Computed values

FeMoPSb [P3m1]; MACE-MPA-0 (machine-learned potential); volume: 15.6 Å³ per atom
TiRuIrAl [P4mm]; PET-OMat-S (machine-learned potential); volume: 14.2 Å³ per atom
rocksalt caesium chloride, at p = 4 GPa; PET-OMat-S (machine-learned potential); volume: 36.4 Å³ per atom; vs expt.: CsCl (Fm-3m) at ambient pressure: volume = 43.24 Å³/atom (diffraction)
Ti2MoNbRu4 [Pmmm], under biaxial strain of -3.6% in the (100) plane; r2SCAN meta-GGA; volume: 14.3 Å³ per atom
CdZn3Se2Te2 [Pm], at p = 0.5 GPa; r2SCAN meta-GGA; volume: 26.7 Å³ per atom
InGaAlP3 [P6_3mc]; DFT (PBEsol); volume: 21.9 Å³ per atom
LaBa2NbO6 [P4/mmm]; DFT (PBE); volume: 17.0 Å³ per atom; vs expt.: LaBa2NbO6 (C2/m): volume = 15.61 Å³/atom (300 K, diffraction)
WZ indium monophosphide; GFN1-xTB (tight binding); volume: 26.7 Å³ per atom; vs expt.: InP (F-43m): volume = 25.41 Å³/atom (diffraction)
wurtzite GaP [P63mc]; DFT (PBE); volume: 20.8 Å³ per atom; vs expt.: GaP (F-43m): volume = 20.24 Å³/atom (diffraction)
beta-nickel monoaluminide; EAM (force field); volume: 11.4 Å³ per atom; vs expt.: volume = 11.96 Å³/atom (diffraction)
CsV2PtAu [P21/c]; DFT (PBE); volume: 27.0 Å³ per atom
GaAlP2 [Pm], ordered, space group Pm, 56% unlike pairs; GFN1-xTB (tight binding); volume: 21.9 Å³ per atom
baddeleyite-type hafnium(IV) oxide, under biaxial strain of -1% in the (001) plane; PW91; volume: 11.7 Å³ per atom; vs expt.: unstrained HfO2 (P21/c): volume = 11.53 Å³/atom (diffraction)
CrMnO4 [Cmmm]; DFT (PBEsol); volume: 9.2 Å³ per atom; vs expt.: CrMnO4 (Cmcm): volume = 12.84 Å³/atom (298 K, diffraction)
Ba2BiNbO6 [Fm-3m]; MACE-MPA-0 (machine-learned potential); volume: 16.6 Å³ per atom
In7P4As3 [Cm]; DFT (PBEsol); volume: 26.6 Å³ per atom
LaH2F [P6/mmm], under uniaxial strain of +2% in the [11-20] direction; PET-OMAD-S (machine-learned potential); volume: 17.3 Å³ per atom
SnBi [Fm-3m]; PET-OMat-S (machine-learned potential); volume: 32.1 Å³ per atom
Ba4TlCdSn2 [R-3m]; r2SCAN meta-GGA; volume: 38.2 Å³ per atom
normal spinel magnesium orthostannate; r2SCAN meta-GGA; volume: 11.2 Å³ per atom
AuGeN [P6_3mc]; DFT (PBE); volume: 16.2 Å³ per atom
Cd3ZnS4 [Cm]; DFT (PBEsol); volume: 23.2 Å³ per atom
Cd2MnFeF10 [P21/c]; PBE+U; volume: 14.9 Å³ per atom
TlO4I [F-43m]; SevenNet-l3i5 (machine-learned potential); volume: 24.4 Å³ per atom
MnCo [Pm-3m]; PET-OMat-S (machine-learned potential); volume: 11.6 Å³ per atom
In3GaSe3S [P3m1], under biaxial strain of -3% in the (0001) plane; r2SCAN+rVV10; volume: 26.3 Å³ per atom
GeSiO4 [Pc], under biaxial strain of -1.5% in the (001) plane; CHGNet 0.3.0 (machine-learned potential); volume: 15.2 Å³ per atom
Ce4AuPdCu2 [Pmmm]; SevenNet-0 (machine-learned potential) (remark: doubtful: it relaxed to a cell whose proportions differ from the given one's by over 8%); volume: 22.1 Å³ per atom
CoF2 (cobaltous fluoride) [P4_2/mnm]; PET-OMat-S (machine-learned potential); volume: 12.1 Å³ per atom; vs expt.: volume = 11.68 Å³/atom (diffraction)
Sc2InGaO6 [R3], under biaxial strain of +1.5% in the (0001) plane; DFT (PBEsol); volume: 11.6 Å³ per atom
PdNiGaAl [P4mm]; SevenNet-l3i5 (machine-learned potential) (remark: doubtful: it relaxed to a cell whose proportions differ from the given one's by over 8%); volume: 13.6 Å³ per atom
WSeS (tungsten sulfide selenide) [Cm], under biaxial strain of -2% in the (001) plane; GFN1-xTB (tight binding); volume: 17.2 Å³ per atom